DFT results

B2 RuGa
functional: PW91
formation energy: -0.26 eV per atom
measured: formation enthalpy = -70.8 kJ/mol (give or take 0.024, by direct synthesis calorimetry)

rutile TiO$_2$ (space group P4$_2$/mnm)
functional: SevenNet-0 (machine-learned potential)
formation energy: -3.06 eV per atom
measured: formation enthalpy = -946.01 kJ/mol (rutile, 298 K)

quadruple perovskite Ru$_4$Cu$_3$CaO$_{12}$
functional: DFT (PBE)
formation energy: -1.06 eV per atom

SnBeCTe (space group I2$_1$2$_1$2$_1$)
functional: DFT-LDA
remark: doubtful: it includes the strain energy of another functional's geometry
formation energy: 0.51 eV per atom

ordered Ge$_{0.25}$Sn$_{0.75}$O$_2$ (space group Cmmm)
functional: MACE-MPA-0 (machine-learned potential)
formation energy: -1.79 eV per atom

CuKTeN$_2$ (space group P$\bar{4}$m2)
functional: DFT (PBE)
formation energy: 0.71 eV per atom

lithium silver fluoride LiAgF$_2$ (space group R$\bar{3}$m)
functional: PBE+D3
formation energy: -2.05 eV per atom

Ge3N4 (space group P31c)
functional: PET-MAD-S 1.6+D3(BJ) (machine-learned potential)
formation energy: -0.24 eV per atom
measured: Ge3N4 (phase not stated): formation enthalpy = -61.9 kJ/mol (298 K)

intermetallic AuAg$_7$InBi (space group Pm)
functional: MACE-MPA-0 (machine-learned potential)
formation energy: 0.03 eV per atom

NaTiNI (space group R3m)
functional: PET-OMat-S (machine-learned potential)
formation energy: -0.73 eV per atom

Mn5Ni3Al5 (space group R3m)
functional: DFT (PBE)
formation energy: -0.11 eV per atom

YScN2 (space group P4/mmm)
functional: SevenNet-0 (machine-learned potential)
formation energy: -1.78 eV per atom

AsAlN$_2$ (space group P3m1)
functional: PET-OMat-S+D3(BJ) (machine-learned potential)
formation energy: -0.29 eV per atom

hafnium vanadium oxide HfVO$_4$ (space group I$\bar{4}$m2)
functional: DFT (PBE)
formation energy: -2.89 eV per atom

GaBiSe$_2$Te (space group R3m)
functional: PBE+D3(BJ)
formation energy: -0.31 eV per atom

ordered Sn$_{0.5}$Si$_{0.5}$O$_2$ (space group C2/m)
functional: DFT (PBEsol)
formation energy: -2.14 eV per atom

lutetium sulfide LuS (space group P6$_3$/mmc)
functional: PBE+D3
formation energy: -1.94 eV per atom
measured: LuS (Fm-3m): formation enthalpy = -416.6 kJ/mol (powder, 298 K, Knudsen effusion mass spectrometry with Gibbs-Duhem integration)

intermetallic MnFeCo$_3$Pd$_3$ (space group Pmmm)
functional: PET-OMat-S (machine-learned potential)
formation energy: 0.00 eV per atom

tungsten vanadium carbide WVC (space group Pna2$_1$)
functional: DFT (PBE)
formation energy: -0.35 eV per atom

Sn2GeSiO8 (space group Pmmm)
functional: DFT (PBE)
formation energy: -1.71 eV per atom

Cd2MgZnTe4 (space group P2221)
functional: PBE+D3(BJ)
remark: doubtful: it includes the strain energy of another functional's geometry
formation energy: -0.45 eV per atom

sodium bismuth telluride NaBiTe$_2$ (space group R$\bar{3}$m)
functional: r2SCAN meta-GGA
formation energy: -0.65 eV per atom

intermetallic Os$_2$InZn$_4$Ga (space group R$\bar{3}$m)
functional: r2SCAN meta-GGA
remark: doubtful: it includes the strain energy of another functional's geometry
formation energy: 0.35 eV per atom

intermetallic PtAg$_3$ (space group Pm$\bar{3}$m)
functional: DFT (PBEsol)
formation energy: 0.01 eV per atom

Zn$_3$HgS$_3$Se (space group P3m1)
functional: DFT-LDA
remark: doubtful: it includes the strain energy of another functional's geometry
formation energy: -0.64 eV per atom

B$_2$NSb (space group Cmm2)
functional: optB88-vdW
formation energy: 0.61 eV per atom

intermetallic GaSn (space group P6$_3$/mmc)
functional: PET-OMAD-S (machine-learned potential)
formation energy: 0.05 eV per atom

cubic BiLi$_3$
functional: PET-MAD-S 1.6 (machine-learned potential)
formation energy: -0.64 eV per atom
measured: formation enthalpy = -224 kJ/mol, or -0.581 eV/atom (BiF3 type (D0_3), 298 K)

GaAl3O6 (space group R-3)
functional: MACE-MPA-0+D3(BJ) (machine-learned potential)
formation energy: -2.96 eV per atom

strontium cadmium antimonide SrCd$_2$Sb$_2$ (space group P$\bar{3}$m1)
functional: DFT (PBE)
formation energy: -0.51 eV per atom

tungsten phosphide WP (space group P$\bar{6}$m2)
functional: PET-OMat-S (machine-learned potential)
formation energy: -0.41 eV per atom

intermetallic Co$_3$Ni$_3$PdZn (space group P4mm)
functional: MACE-MPA-0 (machine-learned potential)
formation energy: -0.03 eV per atom